WCo₄Al (P-3m1, trigonal) by PBEsol → lattice constant a 4.620 Å, lattice constant c 7.468 Å
CaZnPH (P63mc), neutral Zn vacancy, 32-atom cell by PBEsol → computed widest gap near the Fermi level 0.794 eV, computed gap between filled and empty levels 0.000 eV
(110) Ba₂CaFeO₆ surface (Fm-3m, cubic), 8.7 Å thick by LDA (remark: doubtful: it includes the strain energy of another functional's geometry) → surface energy 1.4 J/m2
HfRhPtZn (I-4m2), neutral Pt vacancy, 32-atom cell by r2SCAN → mean outward shift of the defect site's first shell of neighbours -0.030 Å, largest shift of a host atom 0.093 Å
HoCu₂In (Fm-3m, cubic) by HSE03 → density of states within about 0.2 eV of the Fermi level 1.680 states/eV per atom, spin polarisation near the Fermi level -75.93 %, largest spin moment on one atom 3.449 μB
IrSF, Pb substituting for Ir in a sheet, 1 in 12 by PBEsol → substitution energy -0.4 eV
Nb₂Mo₂Co₃ (P3m1, trigonal) by PET-OMat-S (machine-learned potential) → bulk modulus 206 GPa
HfNb₅C₄ (P-1, triclinic) by r2SCAN → lattice constant a 3.157 Å, lattice constant b 6.337 Å, lattice constant c 7.073 Å
ZrFe₄P₂ (P4₂/mnm, tetragonal), neutral Fe_Zr center, 28-atom simulation cell, with respect to the elemental phases by MACE-MPA-0 (machine-learned potential) → formation energy 3.7 eV
MnBi₂Se₄ (I4₁/amd, tetragonal), neutral Va_Se center, 28-atom host supercell by PBEsol+DMFT → largest lasting moment of a d shell in the paramagnet 4.765 μB, largest instantaneous moment of a d shell 4.791 μB
Co₂ZnSi (P4/mmm, tetragonal) by SevenNet-l3i5 (machine-learned potential) → bulk modulus 190 GPa
(010) Y₃GaSe₂ surface (Immm, orthorhombic), 5.7 Å thick by HSEsol (remark: doubtful) → work function 3.3 eV
Sr₂CaPt₈Pd (C2/m, monoclinic), neutral Srᵢ center, 36-atom host supercell by r2SCAN → density of states within about 0.4 eV of the Fermi level 0.557 states/eV per atom
CuSiO3 (Pmma), Li substituting for Cu, 1 in 8 by r2SCAN (remark: not the ground state) → computed widest gap near the Fermi level 1.811 eV, computed gap between filled and empty levels 0.000 eV [measured: undoped CuSiO3 (dehydrated dioptase, R-3): band gap 3.52 eV (powder, 300 K, UV-VIS reflectance)]
kesterite-type Cu₂ZnSnS₄, Au_Cu center (site 2 of 2), substituted fraction x = 1/8 by r2SCAN → lattice constant a 5.448 Å, lattice constant c 10.87 Å, mean distance from the doped site to its 4 nearest neighbours 2.481 Å, change in volume per atom 1.677 %
CoV (Pm-3m, cubic), Fe_Co center, substituted fraction x = 1/16 by r2SCAN → lattice constant a 2.888 Å, mean distance from the doped site to its 8 nearest neighbours 2.497 Å, change in volume per atom -0.055 %
Si₂Te, freestanding sheet by HSE06 → ionization potential 4.4 eV
Zr2MoRh (Fm-3m) by PET-MAD-S 1.6 (machine-learned potential) (remark: without LO-TO splitting) → highest zone-center phonon 186 cm-1
La2Cu2O5 (Pbam), Au substituting for Cu, 1 in 8 by r2SCAN → lattice constant a 5.476 Å, lattice constant b 10.55 Å, lattice constant c 3.925 Å, mean distance from the doped site to its 4 nearest neighbours 2.041 Å, change in volume per atom 1.984 %
Pt₂SnSb₃ (Pm, monoclinic), Pb_Sb center (site 3 of 3), 16.7% Pb-doped by PBEsol → density of states within about 0.4 eV of the Fermi level 0.311 states/eV per atom
(110) Au₄Ag surface (C2/m, monoclinic), 6.9 Å thick by PBEsol → density of states within about 0.2 eV of the Fermi level 0.282 states/eV per atom
(001) TiGaAl surface (I4₁/amd, tetragonal), 12.0 Å thick by HSE06 → computed band gap 0.0 eV
Cd₆Te₄SSe (Cm, monoclinic) by r2SCAN → electron effective mass 0.10 m_e
SrCaCr2O8 (I-4m2), (100) surface, 3.7 Å film by r2SCAN → computed smallest direct gap 3.342 eV
Ti₅TaCo₆, (010)-cut slab, thickness ≈ 12 Å, indexed as {110} in the underlying cubic cell, Ni substituted for the outermost Co by BLYP → magnetic moment 0.0 μB/atom
(001) TiTaSb surface (I4/mmm, tetragonal), 21.4 Å thick by r2SCAN → surface energy 0.8 J/m2
(100) La₃Al₂Sn₂ surface (Immm, orthorhombic), 4.4 Å thick by MACE-MPA-0 (machine-learned potential) → surface energy 0.8 J/m2
Sc₅ZrRh₆ (C2/m, monoclinic), Pd_Rh center (next to 6 Sc and 2 Zr), substituted fraction x = 1/18 by PBEsol (remark: doubtful) → substitution energy 0.3 eV
GdNiAl₄Ge₂ (R-3m, rhombohedral), Sn_Ge center, substituted fraction x = 1/8 by PBEsol → substitution energy 0.8 eV
Ni₆In₂N (P4/mmm, tetragonal), neutral Hᵢ center, 36-atom host supercell by rVV10 → density of states within about 0.4 eV of the Fermi level 0.707 states/eV per atom
AlPS₄ (C2/m, monoclinic), neutral Pᵢ center, 48-atom simulation cell, with respect to the elemental phases by HSE06+D3(BJ) (remark: doubtful: it includes the strain energy of another functional's geometry) → formation energy 2.3 eV
C15 TaCr₂, Sn_Ta center, substituted fraction x = 1/8 by PET-OMat-S (machine-learned potential) → substitution energy 0.8 eV